First-principles data

SnSSe (space group Cm) by PBE+D3(BJ) -> atomic volume 24.1 Å³/atom
AlN(10-10) surface, 13.5-Å-thick slab by r²SCAN+D3(BJ) -> CBM depth below vacuum 2.68 eV; vs lab value: AlN (wurtzite, P63mc): electron affinity = 1.9 eV (298 K)
TaW$_2$C$_3$(11-20) surface (space group P-6m2), 8.8-Å-thick slab by DFT-PBE -> average DOS within approximately ±0.2 eV of the Fermi level 0.511 states/eV per atom
YSc$_4$N$_5$ (space group Immm) by SevenNet-l3i5+D3(BJ) (machine-learned potential) -> formation enthalpy -2.03 eV/atom
Au$_2$CuIn (space group P4/mmm), $\mathrm{In_{Au}}^{×}$ center, biaxially strained by +1% in the (001) plane, cell of 32 atoms by DFT-PBE -> mean radial displacement of the defect's first coordination shell (positive outward) 0.034 Å, largest atomic shift in the host crystal 0.156 Å
Pb4TeSe3 (space group Pm-3m) by DFT-HSE06 -> calculated maximum gap around the Fermi energy 0.553 eV, calculated energy separation between the highest filled and lowest empty states 0.553 eV
VTaC$_2$(110) surface (space group P4/mmm), 4.3-Å-thick slab by DFT-PBEsol -> mean nearest-neighbour distance 2.056 Å, slab thickness between the outermost nuclei 2.181 Å, shortest nearest-neighbor distance 2.009 Å
BiSbS$_2$Br$_2$ (space group Pmn2$_1$) by PBE+D3(BJ) -> formation enthalpy -0.69 eV/atom
Cu$_2$OSe (space group P-4m2) by DFT-PBE -> average DOS within approximately ±0.4 eV of the Fermi level 0.419 states/eV per atom
Ga$_4$SnO$_8$ (space group C2/m), $\mathrm{Al_{Ga}}$ center (4-fold site), 1/8 substitution by optB88-vdW -> substitutional energy -3.25 eV
SrCuFeO3 (strontium copper iron oxide) (space group Amm2), (0 1 0) face, slab thickness = 3.9 Å by DFT-PBEsol -> mean nearest-neighbour distance 1.930 Å, slab thickness between the outermost nuclei 2.510 Å, shortest nearest-neighbor distance 1.784 Å
ordered Sn$_{0.5}$Si$_{0.5}$O$_2$(010) surface (space group Cmmm), 9.7-Å-thick slab by DFT (LDA) -> CBM depth below vacuum 5.94 eV
GaAlP2 (space group P-4m2) by DFT-r2SCAN -> G$_{Hill}$ 54.37 GPa, aggregate Young's modulus Y (VRH) 135.6 GPa, elastic constant C$_{11}$ 171.7 GPa, elastic constant C$_{12}$ 31.89 GPa, elastic constant C$_{13}$ 63.89 GPa, elastic constant C$_{33}$ 139.5 GPa
W$_3$Au$_5$ (space group Im-3m) by DFT-PBE (remark: doubtful: the cell is unstable against strain in DFT) -> elastic constant C$_{11}$ 175.4 GPa, elastic constant C$_{12}$ 222.3 GPa, elastic constant C$_{44}$ 97.80 GPa
VN(11-20) surface (space group P6$_3$mc), 4.5-Å-thick slab by BLYP -> average DOS within approximately ±0.2 eV of the Fermi level 0.717 states/eV per atom
Co (space group Fm-3m), (001) surface, 19.3 Å film by DFT (LDA) -> magnetization M 1.58 μ_B/atom
ordered MoSe$_{0.5}$Te$_{1.5}$ (space group P3m1), $\mathrm{Br_{Se}}$ center, 1/4 substitution by DFT (LDA) (remark: doubtful) -> cell spin magnetic moment 0.001 μ_B, maximum local spin moment 0.000 μ_B
RhCo(10-10) surface (space group P6$_3$/mmc), 6.8-Å-thick slab by DFT-PBEsol -> average DOS within approximately ±0.2 eV of the Fermi level 1.449 states/eV per atom, spin polarisation in the vicinity of the Fermi level -16.47 %, maximum local spin moment 1.834 μ_B
ZnGeCl$_6$ (space group C2), 2D sheet, 2-layer slab by PBEsol+D3 -> ionization potential 7.46 eV
PtPd3Ni2Si3 (space group Amm2) by PET-OMat-S (machine-learned potential) -> formation enthalpy -0.65 eV/atom
SiGe (space group Pmma), (100) surface, 7.9 Å film, hydrogen-capped by DFT-PBE -> calculated electronic band gap 1.28 eV; vs lab value: Si0.5Ge0.5 (alloy, amorphous): optical gap = 1.43 eV (film, hydrogenated a-Si,Ge:H, about 50 at.% Ge, magnetron sputtered, Tauc plot)
In$_2$GaP$_2$As(010) surface (space group Imm2), 18.4-Å-thick slab by HSE06@PBE -> ionization potential 5.34 eV
Fe$_2$GaN(100) surface (space group P2$_1$), 12.2-Å-thick slab by DFT-PBE (remark: doubtful) -> work function Φ 4.11 eV
ordered Zr$_{0.5}$Ti$_{0.5}$O$_2$(100) surface (space group Pmn2$_1$), 5.8-Å-thick slab by PBE+U -> CBM depth below vacuum 2.94 eV
ordered Hf$_{0.5}$Zr$_{0.5}$O$_2$, (001) slab, thickness ≈ 8 Å, indexed as {101} in the underlying tetragonal cell, S substituted for the outermost O by HSE06@PBE -> ionization potential 7.59 eV
ordered AlP$_{0.5}$Sb$_{0.5}$(11-20) surface (space group R3m), 6.2-Å-thick slab by DFT-HSE06 -> calculated smallest direct gap 0.534 eV
Cs$_3$KAg$_4$Ti$_2$Te$_8$ (space group Amm2) by DFT-r2SCAN -> mean bond length at the K site for 18-fold coordination 4.223 Å
ordered Sb$_2$Se$_{1.5}$Te$_{1.5}$ (space group C2/m) by DFT-PBE -> lattice constant a 21.11 Å, b-axis lattice constant 4.212 Å, length of lattice vector c 7.230 Å, density 5.744 g/cm^3, mean nearest-neighbour distance 2.897 Å, lattice parameter β (conventional cell) 95.59 deg
Ga$_3$AsP$_2$O$_{12}$ (space group C2) by DFT-r2SCAN -> m$_e$* 0.56 m_e
NiZnSn2 (space group P-3m1) by DFT-PBEsol -> wavenumber of the lowest-lying optical phonon at the Brillouin zone centre (negative if imaginary) 120.1 1/cm
CdCl$_2$ (space group P-4m2) by PBE+D3(BJ) -> atomic volume 28.5 Å³/atom; vs lab value: CdCl2 (R-3m): volume = 24.94 Å³/atom (diffraction)
β-Ge$_3$N$_4$(0001) surface (space group P6$_3$/m), 4.6-Å-thick slab by DFT-PBEsol -> calculated smallest direct gap 0.413 eV